formula & symmetry & case & theory & bulk modulus [GPa] & experimental value \\
\hline
ordered ReSTe$_{0.5}$Se$_{0.5}$ & P-4m2 & 2 + 2 superlattice & PET-MAD-S 1.6 (machine-learned potential) & 87 & - \\
Pt10SnPb & Pmmm & 1 + 1 superlattice & PET-OMat-S (machine-learned potential) & 195 & - \\
V$_6$GaIr & F4$_1$32 & 2 + 2 superlattice & MACE-MPA-0 (machine-learned potential) & 147 & - \\
ZrNiCuAl & P-3m1 & - & PET-OMat-S (machine-learned potential) & 133 & - \\
BaSrLa2N2O2 & R3m & 1 + 1 superlattice & MACE-MPA-0+D3(BJ) (machine-learned potential) & 96 & - \\
Mn2FeNi & Cmmm & - & MEAM (force field) & 155 & - \\
ordered Ta$_{0.5}$Nb$_{0.5}$V$_2$ & F-43m & - & SevenNet-l3i5 (machine-learned potential) & 199 & - \\
Rh$_5$Sn & Cmmm & - & PET-OMat-S (machine-learned potential) & 214 & - \\
NaLiPbGeBr$_6$ & R3 & - & PET-OMat-S (machine-learned potential) & 6 & - \\
Mg2Ag3Hg & P-3m1 & - & MACE-MPA-0 (machine-learned potential) & 63 & - \\
cubic antiperovskite Sr$_3$SiO & Pm-3m & - & PBEsol & 52 & - \\
Sr$_2$CdNBi & P4/mmm & - & PET-MAD-S 1.6 (machine-learned potential) & 53 & - \\
CoSeS & Pmn21 & - & MACE-MPA-0 (machine-learned potential) & 125 & - \\
ordered Cd$_{0.5}$Hg$_{0.5}$Se & P-4m2 & 2 + 2 superlattice & Stillinger-Weber (force field) & 53 & - \\
HfTiZr2S2Se6 & Pm & 1 + 1 superlattice & SevenNet-0+D3(BJ) (machine-learned potential) & 32 & - \\
CaCdP & C2/m & - & PBEsol & 57 & - \\
NbVC$_2$ & Pmmm & 3 + 3 superlattice & PBEsol & 318 & - \\
Fe$_2$Pd$_3$Au & Cmmm & - & PET-OMat-S (machine-learned potential) & 142 & - \\
ScRuGa & Imma & - & SevenNet-l3i5 (machine-learned potential) & 130 & - \\
Ti$_4$Ir & I4/m & - & MACE-MPA-0 (machine-learned potential) & 161 & - \\
TaCoIr & Pmma & 2 + 2 superlattice & PET-OMat-S (machine-learned potential) & 258 & - \\
TiVB$_2$ & C2/m & 2 + 2 superlattice & PET-OMAD-S (machine-learned potential) & 218 & - \\
niobium monoarsenide & I4$_1$md & - & PBEsol & 177 & bulk modulus = 179.6 GPa (tetragonal, powder, 300 K, high-pressure XRD) \\
ordered Hf$_{0.5}$Ti$_{0.5}$CoPdIn & P4mm & 1 + 1 superlattice & PET-OMat-S (machine-learned potential) & 141 & - \\